DFT results

| compound | symmetry | method | remark | total magnetic moment per atom [μB per atom] | measured |
|---|---|---|---|---|---|
| MgMn6Ge6 | Cmmm | DFT-r2SCAN | the magnetic order is undecided | 0.00 | MgMn6Ge6 (P6/mmm): saturation moment per atom = 0.9385 μB (polycrystal, in a saturating field, 5 K, magnetisation at 9 T) |
| Pd2GaTe | No. 14 | r2SCAN+rVV10 | - | 0.00 | - |
| Zr5As2Te4 | No. 166 | r2SCAN+D4 | - | 0.00 | - |
| RbSO2F | P21/m | rev-vdW-DF2 | - | 0.00 | - |
| MgHg2Se2S | No. 36 | DFT-HSE06 | - | 0.00 | - |
| YSiH | Cmcm | DFT-r2SCAN | - | 0.00 | - |
| CaAu5Zn | I-4m2 | DFT-r2SCAN | - | 0.00 | - |
| MoAl4 | No. 65 | DFT-r2SCAN | the magnetic order is undecided | 0.16 | - |
| Mg3CdO4 | No. 31 | DFT-r2SCAN | - | 0.00 | - |
| LiMgZr | No. 129 | DFT-r2SCAN | - | 0.00 | - |
| Ti4CN3 | R-3m | r2SCAN+rVV10 | - | 0.00 | - |
| In4Se3 | Pnnm | DFT-r2SCAN | - | 0.00 | - |
| In2Se2S | No. 109 | DFT-HSE06 | - | 0.00 | - |
| Cu2SiSe3 | Cc | HSEsol | - | 0.00 | - |
| ZnHPO4·H2O | No. 2 | r2SCAN+rVV10 | - | 0.00 | - |
| CaCrF5 | No. 15 | r2SCAN+U | - | 0.00 | - |
| WTc2Si | Fm-3m | DFT-r2SCAN | - | 0.00 | - |
| A15 Zr3Au | - | DFT-r2SCAN | - | 0.00 | - |
| brannerite-type magnesium metavanadate | - | r2SCAN+U | - | 0.00 | - |
| InGeSe | No. 166 | DFT-HSE06 | - | 0.00 | - |
| LaCuAsO | No. 129 | DFT-HSE06 | - | 0.00 | - |
| Sc6AsS3 | No. 11 | DFT-r2SCAN | - | 0.00 | - |
| LaYPd4 | No. 63 | DFT-r2SCAN | - | 0.00 | - |
| BiHgO3 | No. 146 | DFT-r2SCAN | - | 0.00 | - |
| TlScO2 | No. 59 | r2SCAN+rVV10 | - | 0.00 | - |
| Cr3Si-type Nb3Rh | - | DFT-r2SCAN | - | 0.00 | - |
| TiTe5 | Cmcm | vdW-DF3-opt2 | - | 0.00 | - |
| Ca4Pd5P5 | No. 63 | r2SCAN+rVV10 | - | 0.00 | - |
| Ca5Al2 | No. 166 | DFT-r2SCAN | - | 0.00 | - |
| NiSnF6 | No. 148 | r2SCAN+U | - | 0.00 | - |
| ScVO2(TeO3)2 | No. 14 | DFT-HSE06 | - | 0.00 | - |
| Ce5Si3 | No. 140 | DFT-r2SCAN | - | 0.86 | - |